Simulation summary

Crystal	Symmetry	Case	Method	Remark	Result	measured
Sr₂SnS₄	#40	-	r2SCAN	-	mean atomic volume 27.3 A^3/atom	volume = 26.61 Å³/atom (diffraction)
C₇H₂N₂S₂F₃(101̄) surface	#2	-	r2SCAN+rVV10	-	surface formation energy 0.14 J/m2	-
Fe7Ge4	Cmcm	-	r2SCAN	-	mean atomic volume 12.9 A^3/atom	-
ordered Ba₀.₈Sr₀.₂O	#87	-	AFQMC on cohesion (against r2SCAN)	-	auxiliary-field quantum Monte Carlo correction to the cohesive energy -0.08 eV atom⁻¹	-
Fe₆CoAl(112) surface	#123	-	r2SCAN	-	vacuum work function 4.82 eV	-
Y3Cu9Al2	Immm	(011) surface	r2SCAN	-	surface formation energy 1.35 J/m2	-
Zr₅Sb₄	#193	-	r2SCAN, harmonic	-	r2SCAN-calculated lowest optical vibrational frequency at Γ (minus sign for imaginary modes) 58 cm⁻¹; ω_max(Γ) (r2SCAN, no LO-TO splitting) 252 cm⁻¹; lowest r2SCAN phonon frequency at zone-boundary points q = G/2 (negative if imaginary) 44 cm⁻¹; largest imaginary phonon frequency (r2SCAN, given as negative, 0 if none) 0 cm⁻¹; highest phonon frequency calculated with r2SCAN 252 cm⁻¹; average phonon frequency (r2SCAN) 139 cm⁻¹	-
CaCu₂O₄	#88	-	r2SCAN+rVV10	-	mass per unit volume 5.09 g/cc; E_compound − E_competing phases -86 meV per atom; atomization energy per atom 4.68 eV atom⁻¹	-
ordered Cd₀.₅Zn₀.₅SiAs₂	#82	-	HSE06	-	mean atomic volume 22.8 A^3/atom	-
NaMg₄As₃(0001) surface	#166	-	r2SCAN	-	surface formation energy 0.39 J/m2	-
Sm₂PdO₄	#14	-	r2SCANh	4f levels left out	calculated band gap Eg 1.27 eV	-
Cr₂Th₃N₆	#139	-	r2SCAN	-	B0 212 GPa	-
HgAs2O6	P-31m	-	r2SCAN	-	shear modulus of elasticity 45 GPa; modulus of elasticity 122 GPa	-
TaNb₅C₆	#12	-	r2SCAN	-	formation enthalpy -0.65 eV atom⁻¹	-
SnV₂O₆	#162	-	r2SCAN	-	mean atomic volume 10.4 A^3/atom	-
MgAl₂GeN₄(110) surface	#31	-	r2SCAN	-	surface formation energy 2.06 J/m2	-